Q: What does DFT (PBEsol) give for triiron silicide (space group Fm-3m) (under uniaxial strain of -2.4% in the [001] direction, other dimensions fixed) (remark: doubtful)?
A: The ΔE vs. the undeformed cell is 6.485 meV per atom.

Task: estimate the DFT-LDA result for SrTiPt2Ga (space group I-4m2) (biaxially strained by -1.5% in the (001) plane).
Answer: calculated VBM–CBM gap 0.00 eV

Task: estimate the r2SCAN meta-GGA result for WAgNi4 (space group F-43m).
Answer: DOS near EF (about ±0.2 eV) 0.963 states/eV per atom, direction-averaged Drude plasma frequency 3.173 eV and orientation-averaged ρλ product 10.04 10⁻¹⁶ Ω m²

Q: What does HSE06 hybrid DFT give for Ba4AsBr2Cl3 (space group Imm2)?
A: The mass density is 3.822 g/cm3, the mean nearest-neighbour distance is 3.177 Å, the cell length a is 4.813 Å, the lattice constant b is 18.35 Å, the unit-cell parameter c is 8.762 Å and the average nearest-neighbor distance around Br (CN = 4) is 3.299 Å.

Q: What does r²SCAN+D3(BJ) give for BiSb3S4Te2 (space group Cm)?
A: The cell length a is 19.29 Å, the lattice constant b is 4.050 Å, the unit-cell parameter c is 7.096 Å, the mass density is 5.778 g/cm3, the mean nearest-neighbour distance is 2.755 Å and the ∠(a, c) of the conventional cell is 96.92 deg.

When Cd4HgTe5 (alloy, F-43m) is measured, the band gap is 1.05 eV (300 K, optical transmission).
Task: estimate the Hartree-Fock result for Cd4HgTe5 (space group Imm2).
Answer: calculated lowest direct bandgap 6.801 eV

Task: estimate the optB86b-vdW result for LuIrCoIn (space group F-43m) (remark: without LO-TO splitting).
Answer: highest phonon wavenumber at q = 0 (without LO–TO splitting) 175 1/cm

Task: estimate the MACE-MPA-0 (machine-learned potential) result for Mn6AlGa2Si3 (space group Immm).
Answer: atomic volume 12.6 Å^3/atom

Experiment gives HfNi (Cmcm) a formation enthalpy of -96.6 kJ/mol, or -0.5006 eV/atom (298 K, direct synthesis calorimetry).
Q: What does DFT (PBEsol) give for HfNi (space group P4/nmm)?
A: The ΔEf is -0.29 eV per atom.

Q: What does PET-MAD-S 1.6 (machine-learned potential) give for caesium azide (space group R-3m)?
A: The polycrystalline shear modulus in the Voigt-Reuss-Hill approximation is 2.23 GPa, the E_VRH is 6.29 GPa, the second-order elastic constant C11 is 15.84 GPa, the second-order elastic constant C12 is 5.87 GPa, the second-order elastic constant C13 is 12.02 GPa and the second-order elastic constant C33 is 26.57 GPa.

Q: What does CHGNet 0.3.0 (machine-learned potential) give for Ca2Co3Au (space group R-3m) (remark: without LO-TO splitting)?
A: The highest phonon wavenumber at q = 0 (without LO–TO splitting) is 213 1/cm.

Task: estimate the HSE06 hybrid DFT result for Ga5NP3As (space group Imm2) (remark: doubtful: it includes the strain energy of another functional's geometry).
Answer: ΔEf -0.36 eV per atom

Q: What does DFT (PBEsol) give for RhAuAg4 (space group Pmmm)?
A: The magnetization M is 0.07 μB/atom.

Q: What does optPBE-vdW give for Zn2AsBr (space group I-42d)?
A: The second-order elastic constant C13 is 28.62 GPa, the second-order elastic constant C33 is 55.44 GPa, the second-order elastic constant C44 is 14.19 GPa, the polycrystalline Poisson's ratio ν (Hill average) is 0.339, the polycrystalline longitudinal sound velocity is 3.405 km/s and the speed of sound (shear waves, polycrystal) is 1.679 km/s.

Q: What does HSE06 hybrid DFT give for Rh2AgIn (space group P4/mmm)?
A: The calculated VBM–CBM gap is 0.00 eV.

Task: estimate the DFT (PBEsol) result for AgSnCl3 (space group P1).
Answer: conduction-band effective mass 0.98 m_0

Q: What does PET-MAD-S 1.6 (machine-learned potential) give for Rb4Na2PAs (space group P-6m2)?
A: The bulk modulus B is 15 GPa.

Q: What does PBEsol+DMFT give for CrGe (space group P213) (+0.5% biaxial strain in the (001) plane)?
A: The largest screened d-shell local moment in the paramagnetic phase is 1.358 Bohr magnetons, the maximum equal-time d-shell moment is 2.433 Bohr magnetons and the QP mass enhancement is 2.710.

Task: estimate the r²SCAN+rVV10 result for SrGe4O9 (space group C2).
Answer: conduction-band effective mass 0.35 m_0

Task: estimate the r2SCAN meta-GGA result for SnGe6C (space group P3m1) (ε_[0001] = +2.25%, uniaxial).
Answer: DOS near EF (about ±0.2 eV) 0.170 states/eV per atom, ΔE vs. the undeformed cell 5.832 meV per atom and stress along the uniaxial loading direction (positive for tension) 3.739 GPa

Task: estimate the r²SCAN+rVV10+SOC result for pyrochlore lutetium dititanate (space group Fd-3m).
Answer: atomic volume 11.3 Å^3/atom

Q: What does MACE-MPA-0+D3(BJ) (machine-learned potential) give for Bi3AsSe6 (space group R3m)?
A: The second-order elastic constant C44 is 19.87 GPa and the polycrystalline Poisson's ratio ν (Hill average) is 0.314.

Task: estimate the HSE06+D3(BJ) result for ZrHfSe2Te2 (space group P2/m).
Answer: atomic volume 26.1 Å^3/atom

Task: estimate the HSE06 hybrid DFT result for YGaF6 (space group Fm-3m).
Answer: calculated lowest direct bandgap 8.996 eV

Q: What does N12 give for CaB2S4 (space group Cccm) (remark: doubtful)?
A: The direction-averaged hole mass mh (harmonic mean) is 0.661 m_0.

Task: estimate the SG4 result for NaLi2P (space group R3m).
Answer: atomic volume 19.1 Å^3/atom

Task: estimate the WC result for Mg3Pt2ZnSi2 (space group P3m1).
Answer: DOS near EF (about ±0.2 eV) 0.284 states/eV per atom

Q: What does AK13 give for LiCa2AgF6 (space group R3)?
A: The average electronic part of the relative permittivity is 2.079, the n_avg (long-wavelength limit, mean over directions) is 1.442 and the signed birefringence (nε − nω) is -0.009.

Task: estimate the HSE06 hybrid DFT result for Fe2Ni3Au (space group P4/mmm) (on the lattice of Fe2Ni3Cu).
Answer: magnetization M 1.46 μB/atom

Task: estimate the HSE06 hybrid DFT result for InGa2Si (space group Pmmm) (fixed InGa2Al cell) (remark: doubtful: the k-mesh, or the interpolation on it, may be too coarse).
Answer: DOS near EF (about ±0.2 eV) 0.408 states/eV per atom and average band velocity magnitude at EF 9.458 10⁵ m/s

Q: What does DFT-LDA give for Ca10CuAg (space group I4/mmm) (+2.4% biaxial strain in the (110) plane)?
A: The calculated VBM–CBM gap is 0.00 eV.

Q: What does HSE06 hybrid DFT give for NbRu2Al (space group Fm-3m) (ε_[111] = +0.5%, uniaxial)?
A: The wavenumber of the lowest-lying optical phonon at the Brillouin zone centre (negative if imaginary) is 207.1 1/cm.